How well do first-principles methods describe Nb2CSb MAX phase?

### Lattice constant c
| source | value | notes |
|---|---|---|
| experiment | 13.21 Å | powder, X-ray diffraction |
| r²SCAN | 12.87 Å | calculated |

### Lattice constant a
| source | value | notes |
|---|---|---|
| experiment | 3.329 Å | powder, X-ray diffraction |
| r²SCAN | 3.385 Å | calculated |